Computed values

BBi2Ti3Zr3 [P-62m, no. 189] / r2SCAN / V/N 19.4 Å³ per atom
CuHg2ITe2 [Cmc21, no. 36] / r2SCAN+rVV10 / V/N 32.4 Å³ per atom
K2Li3MnO4 [I41/acd, no. 142] / r2SCANh / V/N 13.3 Å³ per atom
Bi2Hf3Lu2O12 [P-1, no. 2] / r2SCAN / V/N 13.4 Å³ per atom
BiTaW4 [P4/nmm, no. 129] / r2SCAN / V/N 19.1 Å³ per atom
Cr2GeO13Sb4 [Cc, no. 9] / r2SCAN+U / V/N 12.0 Å³ per atom
Hf3P2SeSi3Zr3 [Cmcm, no. 63] / r2SCAN / V/N 18.1 Å³ per atom
CaCd3ClHHg3O7 [C2/m, no. 12] / r2SCAN+rVV10 / V/N 15.5 Å³ per atom
ferroelectric LiTaO3 [R3c] / r2SCAN / V/N 10.5 Å³ per atom; vs expt.: volume = 10.56 Å³/atom (diffraction)
BaC4V4 [P-42m, no. 111] / r2SCAN / V/N 14.3 Å³ per atom
GeS6Sn2 [P-31m, no. 162] / r2SCAN+rVV10 / V/N 22.1 Å³ per atom
LiB22N22 [C2/m] / r2SCAN+D4 / V/N 8.7 Å³ per atom
Li24Hf12AsN23 [R3] / r2SCAN / V/N 10.2 Å³ per atom
P2S32Se31Si31 [P1, no. 1] / optB86b-vdW / V/N 24.8 Å³ per atom
K2Pd6B3 [P-3] / r2SCAN / V/N 26.6 Å³ per atom
Al2LiTe4 [P-3m1, no. 164] / r2SCAN+rVV10 / V/N 29.7 Å³ per atom
IrPd12Pt12Cu7 [P4/mmm] / r2SCAN / V/N 14.3 Å³ per atom
CsRu2As2 [I4/mmm] / r2SCAN / V/N 24.4 Å³ per atom
Ac6AsS5 [P4/mmm, no. 123] / r2SCAN / V/N 29.2 Å³ per atom
MgO4Ti2 [I41/a, no. 88] / r2SCAN+U / V/N 11.2 Å³ per atom
SeZr3 [P42/n, no. 86] / r2SCAN / V/N 20.6 Å³ per atom
CdPbPdPt [Cmcm, no. 63] / r2SCAN / V/N 19.4 Å³ per atom
Ag7Al8INiTe15 [P1, no. 1] / r2SCAN / V/N 30.2 Å³ per atom
TcTe7S4O28 [P1] / r2SCAN+rVV10 / V/N 14.2 Å³ per atom
Cu2O4Sr [I41/a, no. 88] / r2SCAN / V/N 12.0 Å³ per atom
Nb4SiSb4 [I4/m] / LDA / V/N 19.6 Å³ per atom
La3NSi [Pm-3m, no. 221] / r2SCAN / V/N 25.2 Å³ per atom
AsK7S2 [Imma, no. 74] / HSE06+D3 / V/N 32.3 Å³ per atom
GaSbTe [Pbam, no. 55] / r2SCAN+D4 / V/N 31.5 Å³ per atom
CsLa24O36 [C2/m, no. 12] / r2SCAN / V/N 19.2 Å³ per atom
ordered HgTe0.8Se0.2 [R3m, no. 160] / r2SCAN+rVV10 / V/N 33.6 Å³ per atom
InNa2S4Sc [R-3m, no. 166] / r2SCAN+rVV10 / V/N 20.2 Å³ per atom